[SevenNet-l3i5 (machine-learned potential)] Au2Ga2Te3Se [#5]: volume per atom = 30.1 Å3/atom
[PBEsol] BaMg6Al2 [P4/mmm]: volume per atom = 24.7 Å3/atom
[rev-vdW-DF2] GePbC3 [R-3m]: volume per atom = 13.8 Å3/atom
[PBEsol] silver sesquioxide [#43], under uniaxial strain of +3% in the [001] direction: volume per atom = 12.5 Å3/atom; vs measured: unstrained Ag2O3 (Fdd2): volume = 12.36 Å³/atom (diffraction)
[CHGNet 0.3.0 (machine-learned potential)] ZrNbSi2O7 [#5]: volume per atom = 12.3 Å3/atom
[r2SCAN] triiron nitride [#182]: volume per atom = 10.2 Å3/atom; vs measured: volume = 10.58 Å³/atom (diffraction)
[r2SCAN+D3(BJ)] La2CuAuZn4Ge2 [#38]: volume per atom = 19.1 Å3/atom
[PET-OMat-S (machine-learned potential)] CsPbCO3F [#187], (0001) plane strained biaxially by +0.5%: volume per atom = 19.0 Å3/atom; vs measured: unstrained CsPbCO3F (P-6m2): volume = 18.35 Å³/atom (293 K, diffraction)
[HSE06] CsAuO2 [#12]: volume per atom = 21.1 Å3/atom
[LDA] AgAlSnS4 [I-4]: volume per atom = 22.3 Å3/atom
[r2SCAN] BaZnGa3 [#119]: volume per atom = 22.0 Å3/atom
[PBEsol] La4Au2Zn3Ag3 [Fmm2]: volume per atom = 22.6 Å3/atom